Simulation summary

MgO4Zn3 [R-3m], (11-20) face, 7.6 Å thick film
functional: HSE03
remark: doubtful: the step to a band edge, which was taken from another method's bands, may not hold here
computed smallest valence-to-conduction band gap at the same k-point: 1.516 eV
experiment: Mg0.25Zn0.75O (alloy, wurtzite, P63mc): band gap = 3.8 eV (film, 300 K, optical absorption)

α-F2Pb, (010) face, 5.8 Å thick film
functional: PBE0@PBE
computed smallest valence-to-conduction band gap at the same k-point: 6.494 eV
experiment: bulk F2Pb (CaF2 type, Fm-3m): band gap = 5.0 eV (approximate)

W2SSe3 [C2/m], sheet, 2 layers
functional: DFT (LDA)
computed smallest valence-to-conduction band gap at the same k-point: 1.558 eV

cristobalite-type AlO4P [I-4], (100) face, 5.1 Å thick film
functional: PBE0@PBE
computed smallest valence-to-conduction band gap at the same k-point: 8.260 eV

Mo2SSe3 [Cm], sheet, 2 layers
functional: DFT (LDA)
computed smallest valence-to-conduction band gap at the same k-point: 1.161 eV

Ga4InP5 [Imm2], (100) face, 4.0 Å thick film
functional: HSE06@PBE
computed smallest valence-to-conduction band gap at the same k-point: 2.600 eV

S3SeW2 [Pmn2_1], 2D slab, 2-layer stack
functional: HSE03
computed smallest valence-to-conduction band gap at the same k-point: 1.802 eV

BiSbSeTe2 [R3m]
functional: DFT (r2SCAN)
computed smallest valence-to-conduction band gap at the same k-point: 0.173 eV

BN [P-6m2], sheet, 3 layers
functional: hybrid DFT (HSE06)
computed smallest valence-to-conduction band gap at the same k-point: 5.955 eV
experiment: BN (hexagonal layered, P63/mmc): smallest direct gap = 6.36 eV (film, 300 K, photocurrent excitation spectroscopy)

corundum-type In2O3 [R-3c], (0001) surface, 7.3 Å film
functional: DFT-PBE
computed smallest valence-to-conduction band gap at the same k-point: 1.585 eV
experiment: bulk In2O3 (Ia-3): optical gap = 3.7 eV

rutile GeO2 [P42/mnm], (100) surface, 11.1 Å film
functional: hybrid DFT (HSE06)
computed smallest valence-to-conduction band gap at the same k-point: 3.856 eV
experiment: bulk GeO2 (rutile, P42/mnm): band gap = 4.68 eV (10 K, optical absorption)

galena (PbS) [Fm-3m], (001) surface, 15.1 Å film
functional: HSE06@PBE
computed smallest valence-to-conduction band gap at the same k-point: 1.276 eV
experiment: bulk PbS (rocksalt, Fm-3m): smallest direct gap = 0.41 eV (300 K, direct)

HgZnTe2 [R3m], (11-20) surface, 8.9 Å film
functional: PW91
computed smallest valence-to-conduction band gap at the same k-point: 1.129 eV

Ga6S5Se [Cm]
functional: PBE0@PBE
computed smallest valence-to-conduction band gap at the same k-point: 2.776 eV

w-InN, (10-10) face, 15.3 Å thick film
functional: hybrid DFT (HSE06)
computed smallest valence-to-conduction band gap at the same k-point: 0.820 eV
experiment: bulk InN (P63mc): band gap = 0.67 eV

3C-SiC [F-43m], (110) surface, 6.1 Å film, hydrogen-capped
functional: PBE0@PBE
computed smallest valence-to-conduction band gap at the same k-point: 4.106 eV
experiment: bulk SiC (cubic, F-43m): smallest direct gap = 6.0 eV (300 K)

CdSSe4Zn4 [Imm2], (100) face, 4.1 Å thick film
functional: HSE06@PBE
computed smallest valence-to-conduction band gap at the same k-point: 3.256 eV

Hg3SeTe2 [P3m1], (11-20) face, 9.1 Å thick film
functional: DFT-PBEsol
computed smallest valence-to-conduction band gap at the same k-point: 0.571 eV

α-quartz SiO2 [P3221], (0001) surface, 7.3 Å film
functional: rSCAN
computed smallest valence-to-conduction band gap at the same k-point: 4.206 eV
experiment: bulk SiO2 (P42/mnm): optical gap = 8.75 eV (single crystal, 290 K, optical absorption threshold)

Li3Al2GaO6 [C2/m], (010) surface, 12.8 Å film
functional: r2SCAN+D4
computed smallest valence-to-conduction band gap at the same k-point: 4.164 eV

Al2As5GaIn2 [Cm], (010) face, 4.2 Å thick film
functional: DFT-PBE
computed smallest valence-to-conduction band gap at the same k-point: 1.776 eV

Ga2PAs [Pmn21]
functional: HSE06@PBE
computed smallest valence-to-conduction band gap at the same k-point: 1.509 eV
experiment: GaP0.5As0.5 (alloy, F-43m): smallest direct gap = 2.04 eV (polycrystal, 1e+17 carriers per cm³, 300 K, electroreflectance)

MoS7TeW3 [Cm], 2D slab, 1 layer thick
functional: PBE+D3(BJ)
computed smallest valence-to-conduction band gap at the same k-point: 1.713 eV

GeSnTe2 [C2/m]
functional: hybrid DFT (HSE06)
computed smallest valence-to-conduction band gap at the same k-point: 0.305 eV

AlO4Ta [I4_1md], (110) face, 4.6 Å thick film
functional: HSE06@PBE
computed smallest valence-to-conduction band gap at the same k-point: 5.672 eV

GaInSe2 [P6_3mc]
functional: HSEsol
computed smallest valence-to-conduction band gap at the same k-point: 1.122 eV

anhydrite II (CaO4S), (001) face, 10.5 Å thick film
functional: hybrid DFT (HSE06)
computed smallest valence-to-conduction band gap at the same k-point: 7.806 eV

beta-Ag2Te [P21/c], (010) surface, 4.4 Å film
functional: DFT (LDA)
computed smallest valence-to-conduction band gap at the same k-point: 0.238 eV

WSTe [R3m]
functional: DFT (LDA)
computed smallest valence-to-conduction band gap at the same k-point: 1.648 eV

anatase TiO2 [I41/amd], (100) surface, 5.7 Å film
functional: optB88-vdW
computed smallest valence-to-conduction band gap at the same k-point: 2.567 eV
experiment: bulk TiO2 (anatase, I41/amd): smallest direct gap = 3.98 eV (experiment quoted from earlier work)

zinc-blende GaN, (110) face, 9.5 Å thick film
functional: PBE0@PBE
computed smallest valence-to-conduction band gap at the same k-point: 3.642 eV
experiment: bulk GaN (zincblende, F-43m): band gap = 3.3 eV (0 K)

Cl2Ga [Pnna], (001) face, 14.2 Å thick film
functional: DFT-PBE
computed smallest valence-to-conduction band gap at the same k-point: 3.667 eV